First-principles data

* HgNa$_{2}$O$_{2}$ in I4/mmm, #139: DFT (PBE) lattice constant a 3.468 Å, lattice constant c 13.51 Å, density 5.697 g/cm³, mean distance to the nearest neighbour 2.150 Å, shortest distance from Hg to its first shell of neighbours 2.011 Å, longest distance from Hg to its first shell of neighbours 2.011 Å [experimental value: a = 3.42, c = 13.32 Å (diffraction)]
* hcp Tc: DFT (PBEsol) lattice constant a 2.722 Å, lattice constant c 4.355 Å, density 11.63 g/cm³, mean distance to the nearest neighbour 2.685 Å, shortest distance from Tc to its first shell of neighbours 2.685 Å, longest distance from Tc to its first shell of neighbours 2.722 Å [experimental value: a = 2.735, c = 4.388 Å (hcp), density = 11.5 g/cm³ (at STP)]
* ordered Hf$_{0.25}$Zr$_{0.75}$O$_{2}$ in P$\bar{4}$m2, #115, -1.5% biaxial strain in the (001) plane: DFT (PBE) lattice constant a 3.560 Å, lattice constant c 10.61 Å, density 7.165 g/cm³, mean distance to the nearest neighbour 2.061 Å, shortest distance from Hf to its first shell of neighbours 2.053 Å, longest distance from Hf to its first shell of neighbours 2.053 Å
* ordered Al$_{0.75}$Ga$_{0.25}$Sb in P$\bar{4}$3m, #215, at 6 GPa: DFT (PBE) lattice constant a 6.026 Å, density 4.840 g/cm³, mean distance to the nearest neighbour 2.608 Å, shortest distance from Sb to its first shell of neighbours 2.606 Å, longest distance from Sb to its first shell of neighbours 2.610 Å, change in volume -9.421 %
* AlCuNBr in I2$_{1}$2$_{1}$2$_{1}$, #24, -1.6% biaxial strain in the (001) plane: DFT (PBEsol) lattice constant a 4.759 Å, lattice constant b 4.815 Å, lattice constant c 11.12 Å, density 4.805 g/cm³, mean distance to the nearest neighbour 2.005 Å, shortest distance from N to its first shell of neighbours 1.820 Å
* Ni$_{4}$Mn$_{3}$LiO$_{12}$ in Im$\bar{3}$, #204: PBE+U lattice constant a 7.333 Å
* Al3P3N8 in P-6, at 15 GPa: DFT-LDA lattice constant a 7.555 Å, lattice constant c 2.796 Å, density 3.435 g/cm³, mean distance to the nearest neighbour 1.630 Å, mean distance from the P site to its 4 nearest neighbours 1.638 Å
* rocksalt HfC in Fm$\bar{3}$m, #225: DFT (PBE) lattice constant a 4.657 Å, density 12.53 g/cm³, mean distance to the nearest neighbour 2.328 Å, shortest distance from C to its first shell of neighbours 2.328 Å, longest distance from C to its first shell of neighbours 2.328 Å [experimental value: a = 4.64 Å (powder, X-ray diffraction), density = 12.76 g/cm³ (fcc)]
* FeCaF$_{4}$ in I4/mcm, #140: DFT (PBEsol) lattice constant a 5.335 Å, lattice constant c 10.63 Å, density 3.775 g/cm³, mean distance to the nearest neighbour 2.054 Å, shortest distance from Fe to its first shell of neighbours 1.999 Å, longest distance from Fe to its first shell of neighbours 1.999 Å
* ordered InSe$_{0.5}$S$_{0.5}$ in R3m, #160, -0.75% biaxial strain in the (0001) plane: PBE+D3(BJ) lattice constant a 3.930 Å, lattice constant c 24.68 Å, density 5.142 g/cm³, mean distance to the nearest neighbour 2.591 Å, shortest distance from In to its first shell of neighbours 2.548 Å, longest distance from In to its first shell of neighbours 2.792 Å
* HfPbO$_{3}$ in Amm2, #38: DFT (r2SCAN) lattice constant a 4.109 Å, lattice constant b 5.827 Å, lattice constant c 5.923 Å, density 10.16 g/cm³, mean distance to the nearest neighbour 2.101 Å, shortest distance from O to its first shell of neighbours 2.013 Å
* ordered MoTe$_{0.75}$S$_{1.25}$ in Cm, #8, -1.5% biaxial strain in the (100) plane: PBE+D3(BJ) lattice constant a 26.49 Å, lattice constant b 3.225 Å, lattice constant c 5.526 Å, density 6.609 g/cm³, mean distance to the nearest neighbour 2.465 Å, shortest distance from Mo to its first shell of neighbours 2.375 Å
* SiGe in Iba2, +2.4% biaxial strain in the (001) plane: DFT (PBEsol) lattice constant a 6.931 Å, lattice constant b 6.933 Å, lattice constant c 6.683 Å, density 4.166 g/cm³, mean distance to the nearest neighbour 2.408 Å, shortest distance from Si to its first shell of neighbours 2.408 Å
* SnSi$_{5}$ in Imm2, #44, -1% biaxial strain in the (001) plane: DFT (PBEsol) lattice constant a 3.925 Å, lattice constant b 11.77 Å, lattice constant c 5.672 Å, density 3.284 g/cm³, mean distance to the nearest neighbour 2.376 Å, shortest distance from Sn to its first shell of neighbours 2.541 Å
* In2GaAlN4 in I-4: DFT (r2SCAN) lattice constant a 4.743 Å, lattice constant c 9.278 Å, density 6.083 g/cm³, mean distance to the nearest neighbour 1.971 Å
* NiPdSi$_{2}$ in Pmn2$_{1}$, #31, -1.2% uniaxial strain along [010]: DFT (PBEsol) lattice constant a 3.415 Å, lattice constant b 5.305 Å, lattice constant c 5.828 Å, density 6.961 g/cm³, mean distance to the nearest neighbour 2.332 Å, shortest distance from Si to its first shell of neighbours 2.327 Å
* ordered Hf$_{0.5}$Zr$_{0.5}$Br$_{2}$Cl$_{2}$ in P2, #3, +1.5% uniaxial strain along [100]: PBE+D3(BJ) lattice constant a 6.433 Å, lattice constant b 7.602 Å, lattice constant c 6.477 Å, density 4.010 g/cm³, mean distance to the nearest neighbour 2.468 Å, shortest distance from Cl to its first shell of neighbours 2.315 Å
* ordered Al$_{0.5}$In$_{0.5}$GaO$_{3}$ in P$\bar{3}$m1, #164, -1% biaxial strain in the (0001) plane: DFT (PBEsol) lattice constant a 3.179 Å, lattice constant c 12.07 Å, density 5.930 g/cm³, mean distance to the nearest neighbour 1.956 Å, shortest distance from Ga to its first shell of neighbours 1.836 Å, longest distance from Ga to its first shell of neighbours 2.004 Å
* ordered Sn$_{0.4}$Ge$_{0.3}$Si$_{0.3}$ in Imm2, #44, +0.75% uniaxial strain along [001]: DFT (PBE) lattice constant a 4.232 Å, lattice constant b 4.261 Å, lattice constant c 30.55 Å, density 4.684 g/cm³, mean distance to the nearest neighbour 2.569 Å, shortest distance from Si to its first shell of neighbours 2.498 Å
* ordered Ga$_{0.625}$Al$_{0.375}$As$_{0.25}$Sb$_{0.75}$ in Pm, #6, +2.4% uniaxial strain along [010]: DFT (PBEsol) lattice constant a 7.277 Å, lattice constant b 4.355 Å, lattice constant c 13.93 Å, density 4.928 g/cm³, mean distance to the nearest neighbour 2.574 Å, shortest distance from As to its first shell of neighbours 2.478 Å
* TiVCSn in Pmm2, #25, at 10 GPa: DFT (PBE) lattice constant a 2.910 Å, lattice constant b 2.985 Å, lattice constant c 7.352 Å, density 5.968 g/cm³, mean distance to the nearest neighbour 2.143 Å, mean distance from the Ti site to its 8 nearest neighbours 2.833 Å
* SbNbS$_{4}$ in P$\bar{6}$m2, #187: PBE+D3(BJ) lattice constant a 3.414 Å, lattice constant c 11.95 Å, density 4.718 g/cm³, mean distance to the nearest neighbour 2.558 Å
* SnSi3Ge4 in Amm2, -3% biaxial strain in the (010) plane: DFT (PBE) lattice constant a 3.942 Å, lattice constant b 8.284 Å, lattice constant c 11.17 Å, density 4.493 g/cm³, mean distance to the nearest neighbour 2.421 Å, shortest distance from Ge to its first shell of neighbours 2.389 Å
* VRuO$_{4}$ in Cmmm, #65: DFT (PBEsol) lattice constant a 6.520 Å, lattice constant b 6.621 Å, lattice constant c 2.748 Å, density 6.047 g/cm³, mean distance to the nearest neighbour 1.901 Å, shortest distance from V to its first shell of neighbours 1.887 Å
* Al3Ge2 in P4/mbm: DFT (PBE) lattice constant a 7.732 Å, lattice constant c 3.037 Å, density 4.137 g/cm³, mean distance to the nearest neighbour 2.739 Å
* SnKCsCl$_{6}$ in F$\bar{4}$3m, #216: DFT (PBE) lattice constant a 10.52 Å, density 2.874 g/cm³, mean distance to the nearest neighbour 2.753 Å, shortest distance from Sn to its first shell of neighbours 2.476 Å, longest distance from Sn to its first shell of neighbours 2.476 Å
* InSc$_{2}$YN$_{4}$ in I$\bar{4}$m2, #119, +1% biaxial strain in the (001) plane: DFT (PBE) lattice constant a 4.726 Å, lattice constant c 9.273 Å, density 5.607 g/cm³, mean distance to the nearest neighbour 2.261 Å, shortest distance from Y to its first shell of neighbours 2.365 Å, longest distance from Y to its first shell of neighbours 2.399 Å
* ordered Ga$_{0.5}$Al$_{0.5}$N in P3m1, #156: DFT (PBE) lattice constant a 3.172 Å, lattice constant c 15.42 Å, density 4.624 g/cm³, mean distance to the nearest neighbour 1.924 Å, shortest distance from Al to its first shell of neighbours 1.908 Å, longest distance from Al to its first shell of neighbours 1.923 Å
* SnGeSi in Imm2, #44, +2% uniaxial strain along [100]: DFT (r2SCAN) lattice constant a 4.214 Å, lattice constant b 4.161 Å, lattice constant c 17.68 Å, density 4.702 g/cm³, mean distance to the nearest neighbour 2.512 Å, shortest distance from Ge to its first shell of neighbours 2.467 Å
* 27R-SiC, +4.5% uniaxial strain along [0001]: DFT (PBEsol) lattice constant a 3.068 Å, lattice constant c 71.06 Å, density 3.104 g/cm³, mean distance to the nearest neighbour 1.895 Å, shortest distance from C to its first shell of neighbours 1.894 Å, longest distance from C to its first shell of neighbours 1.962 Å [experimental value: unstrained SiC (27R, R3m): a = 3.073, c = 67.86 Å, density = 3.21 g/cm³]
* beta-CrPO$_{4}$: PBE+U lattice constant a 5.231 Å, lattice constant b 7.916 Å, lattice constant c 6.297 Å [experimental value: a = 5.165, b = 7.75, c = 6.131 Å (on the paper's own axes)]
* ZnSnO$_{2}$ in Pm, #6: rev-vdW-DF2 lattice constant a 4.665 Å, lattice constant b 3.313 Å, lattice constant c 5.374 Å, density 4.781 g/cm³, mean distance to the nearest neighbour 1.959 Å, β of the conventional cell 115.4 °